Simulation summary

PBEsol run on CrFePd6 in P4/mmm finished: V/N = 14 Å^3/atom
BEEF-vdW run on tetragonal Fe2Co2Ni in I4mm finished: electronic DOS in a window of about ±0.2 eV centered on the Fermi energy = 1.091 states/eV per atom, DOS spin polarization near EF = -67.71 %, maximum site-projected spin moment = 2.600 μ_B
PBEsol run on tetragonal MoPtNi2(100) in I4/mmm, 9.3 Å slab finished: surface formation energy = 2.8 J m-2
HSE06 run on rhombohedral BaOsF6(11-20) in R-3m, 3.8 Å slab finished: ionization potential = 6.2 eV
SevenNet-0 (machine-learned potential) run on trigonal HfPd3Al2(10-10) in P-3m1, 7.7 Å slab finished: surface formation energy = 1.4 J m-2
PBEsol run on Ti8Ta6Al in R-3, (0001) surface, 11.2 Å film finished: vacuum work function = 3.5 eV
HSE06 run on CdZn3S3Se in Amm2 finished: computed widest gap in the density of states around EF = 2.169 eV, computed HOMO-LUMO energy gap ΔEHL = 2.169 eV
PBEsol run on orthorhombic In2MnTeO8(100) in Cmmm, 9.9 Å slab finished: net magnetization = 0.1 μB/atom
r²SCAN run on Pt5Ga3 in Pbam finished: V/N = 15 Å^3/atom [experimental value: Pt5Ga3 (Cmmm): volume 14.74 Å³/atom (diffraction)]
r²SCAN run on rhombohedral ordered ScAs0.5Sb0.5 in R-3m, substitutional tellurium on the antimony site (Te_{Sb}), 1 out of 7 finished: electronic DOS in a window of about ±0.4 eV centered on the Fermi energy = 0.191 states/eV per atom
LDA run on triclinic Ag7Al in P-1, neutral silver vacancy (V_{Ag}) (site 4 of 4), in the silver-rich limit, using a cell of 24 atoms (remark: doubtful: it includes the strain energy of another functional's geometry) finished: defect formation enthalpy ΔHf = 1.2 eV
HSE06 run on orthorhombic Al2GeO5(001) in Cmcm, 14.2 Å slab finished: surface formation energy = 1.6 J m-2
HSE06 run on Cu8Si in I4/mmm, (100) surface, 15.0 Å film (remark: doubtful: it includes the strain energy of another functional's geometry) finished: surface formation energy = 1.5 J m-2
SCAN+rVV10 run on triclinic CsRbK2PdPtTe4 in P1 (remark: doubtful: it includes the strain energy of another functional's geometry) finished: mixing energy relative to CsRbK2Pt2Te4 and CsRbK2Pd2Te4 in the C2 structure = 2.101 meV/atom
HSE06 run on tetragonal SrCoNiP2(100) in I-4m2, 3.8 Å slab (remark: doubtful) finished: computed energy band gap = 0.6 eV
HSE06+D3 run on monoclinic InSb3S2Te4 in Pm (remark: doubtful: the cells may differ in a second way, such as a distortion that only some of them made, so their differences needn't come from the stated change) finished: V/N = 30 Å^3/atom
N12 run on orthorhombic Na2ZnGe2Se6 in Fmmm, substitutional arsenic on the selenium site (As_{Se}) (2-fold site), 1 out of 24 (remark: doubtful: it includes the strain energy of another functional's geometry) finished: ΔE_sub = 1.6 eV
r²SCAN run on ZrSi2C3 in Pmm2, neutral Zr interstitial, 24-atom cell finished: computed HOMO-LUMO energy gap ΔEHL = 0.015 eV
r²SCAN run on monoclinic Y3Ru3Ga8 in C2/m, neutral interstitial gallium (Ga_{i}), 28-atom host supercell finished: electronic DOS in a window of about ±0.4 eV centered on the Fermi energy = 0.457 states/eV per atom
r²SCAN run on monoclinic TaNbMoP3 in Cm finished: minimum interatomic distance = 2.479 Å
r²SCAN run on cubic Cs2NaTiCl6(110) in Fm-3m, 10.9 Å slab finished: net magnetization = 0.1 μB/atom
PET-OMAD-S (machine-learned potential) run on monoclinic Rh3Ni2CuAl6 in C2/m, substitutional silver on the rhodium site (Ag_{Rh}) (site 1 of 2), 1 out of 9 finished: ΔE_sub = 2.3 eV
PET-MAD-S 1.6 (machine-learned potential) run on Y2TeSe in P63/mmc, (11-20) surface, 8.2 Å film finished: surface formation energy = 0.8 J m-2
r²SCAN run on orthorhombic Pt2AgCuAl4 in Pmm2, substitutional cadmium on the aluminum site (Cd_{Al}) (site 4 of 4), 1 out of 16 finished: electronic DOS in a window of about ±0.4 eV centered on the Fermi energy = 0.240 states/eV per atom